Compound; Symmetry; Case; Method; Remark; Result; measured
Mg1 Ni4 Zr1; F4̄3m, no. 216; -; revTPSS; -; ΔHf -0.39 eV atom⁻¹; -
Nb1 W6; C2/m, no. 12; -; GFN1-xTB (tight binding); -; "shear modulus (VRH average) 142.5 GPa; E_VRH 368.1 GPa; Poisson's ratio from the Hill-averaged bulk and shear moduli 0.292; polycrystalline P-wave velocity 5.355 km s⁻¹; polycrystalline shear wave velocity 2.902 km s⁻¹; θD from elastic constants 376.6 K"; -
Ge1 P1 Ru2 Y1; I4mm, no. 107; -; PBEsol; -; atomic volume 16.3 Å^3/atom; -
Na4UO5; I4/m; -; r2SCAN; -; harmonic average of the effective mass of holes over crystal directions 3.049 m0; -
Na2AlH5; P4/mmm; +1.2% biaxial strain in the (110) plane; HSE06; -; "calculated minimum vertical band gap 3.195 eV; harmonic average of the effective mass of holes over crystal directions 0.906 m0; median energy of optical transitions 8.255 eV; strain energy 0.491 meV atom⁻¹; direction-averaged in-plane stress σip (positive for tension) 0.621 GPa"; -
rutile-type RuO₂; -; -; r2SCAN; -; "theoretical density 7.064 g/cc; mean nearest-neighbor separation 1.936 Å; cell parameter a 4.483 Å; unit-cell parameter c 3.112 Å; average Ru-site bond length (6 nearest neighbors) 1.970 Å"; density 7 g/cm³, a = 4.51, c = 3.11 Å (tetragonal)
InTi4NiSe8; F-43m; -; PBEsol; without LO-TO splitting; highest Γ-point phonon frequency 318 cm-1; -
rock-salt ScN; Fm-3m; +1.5% biaxial strain in the (110) plane; PET-OMAD-S (machine-learned potential); -; atomic volume 11.4 Å^3/atom; unstrained ScN (Fm-3m): volume 11.39 Å³/atom (diffraction)
Co1 Ta2 W1; R3̄m, no. 166; -; AM05; doubtful: it includes the strain energy of another functional's geometry; ΔHf 0.30 eV atom⁻¹; -
C₁₆H₁₁N₃; P1̄, no. 2; -; rVV10; -; calculated minimum vertical band gap 1.758 eV; -
bismuthinite (Bi2S3); Pnma; -; B3PW91; -; calculated energy gap 2.44 eV; band gap 1.3 eV (orthorhombic)
Ba1 Co1 H6 Li1; F4̄3m, no. 216; -; HSE06; -; calculated minimum vertical band gap 4.390 eV; -
SiGeSb2Se6; R-3; R-3 order with 100% unlike pairs; rev-vdW-DF2; -; total-energy difference E − E(ordered R3) 0.177 meV atom⁻¹; -
I2 Mn1; C2/m, no. 12; at the lattice parameters of MnAt₂; rVV10; doubtful; me* 1.60 m0; -
Ba1 Ni1 O2; Cmcm, no. 63; +2.4% biaxial strain parallel to (100), zero out-of-plane strain; PBEsol; doubtful: two programs disagree under PBEsol; strain energy 10.38 meV atom⁻¹; -
ordered Sr₀.₅Ca₀.₅SO₄; R3̄, no. 148; -; HSE12; -; calculated energy gap 8.61 eV; -